Calculated properties

With r²SCAN, we obtain for Mg2Hg4Se5S in Cm, no. 8 (biaxially strained by -0.75% in the (100) plane) (remark: without LO-TO splitting) a highest optical phonon frequency at Γ of 345 cm^-1.
With MACE-MPA-0 (machine-learned potential), we obtain for Au2AgAl in R-3m, no. 166 (remark: without LO-TO splitting) a highest optical phonon frequency at Γ of 290 cm^-1.
With HSE03, we obtain for Ir3Cu in Pmmm, no. 47 (remark: without LO-TO splitting) a highest optical phonon frequency at Γ of 231 cm^-1.
With GGA-PBEsol, we obtain for CsMg2Hg2As3 in Pmmm (remark: without LO-TO splitting) a highest optical phonon frequency at Γ of 258 cm^-1.
Calculations on LaCuAl2Ga in I4mm, no. 107 (biaxially strained by -3% in the (001) plane) with HSE06 (remark: without LO-TO splitting) yield a highest optical phonon frequency at Γ of 292 cm^-1.
With HSE06, we obtain for CdSc3O in Pm-3m, no. 221 (remark: without LO-TO splitting) a highest optical phonon frequency at Γ of 445 cm^-1.
Calculations on 2H-SiGe (pressurized to 4 GPa) with Tersoff (force field) (remark: without LO-TO splitting) yield a highest optical phonon frequency at Γ of 471 cm^-1. In experiments on Si0.5Ge0.5 (diamond-type random alloy, Fd-3m), the highest zone-centre phonon is 490 cm⁻¹ (film, 300 K, Raman scattering).
Calculations on CsAuCaTe2 in Cmme, no. 67 with SevenNet-0 (machine-learned potential) (remark: without LO-TO splitting) yield a highest optical phonon frequency at Γ of 181 cm^-1.
Calculations on D022 VPd3 in I4/mmm (+1% biaxial strain in the (001) plane) with GGA-PBEsol (remark: without LO-TO splitting) yield a highest optical phonon frequency at Γ of 219 cm^-1.
With GGA-PBEsol, we obtain for Cu2InSnSb2 in R3m, no. 160 (at the lattice parameters of Au2InSnSb2) (remark: without LO-TO splitting) a highest optical phonon frequency at Γ of 106 cm^-1.
Calculations on Cs5F4I in C2/m, no. 12 with r²SCAN (remark: without LO-TO splitting) yield a highest optical phonon frequency at Γ of 206 cm^-1.
Calculations on LiTl2GaF6 in P-3m1, no. 164 with r²SCAN (remark: without LO-TO splitting) yield a highest optical phonon frequency at Γ of 582 cm^-1.
Calculations on 1T-vanadium(IV) sulfide with rVV10 (remark: without LO-TO splitting) yield a highest optical phonon frequency at Γ of 397 cm^-1. As measured, VS2 (P-3m1) has a highest zone-centre phonon of 390 cm⁻¹ (powder, 5 K, far-infrared absorption in a CsI pellet).
Calculations on BaSrHgP2 in Cmc21, no. 36 with GGA-PBEsol (remark: without LO-TO splitting) yield a highest optical phonon frequency at Γ of 253 cm^-1.
Calculations on Cs2KAlH6 in Fm-3m, no. 225 with r²SCAN (remark: without LO-TO splitting) yield a highest optical phonon frequency at Γ of 1513 cm^-1.
With PET-OMat-S (machine-learned potential), we obtain for WPdNi4 in F-43m, no. 216 (remark: without LO-TO splitting) a highest optical phonon frequency at Γ of 436 cm^-1.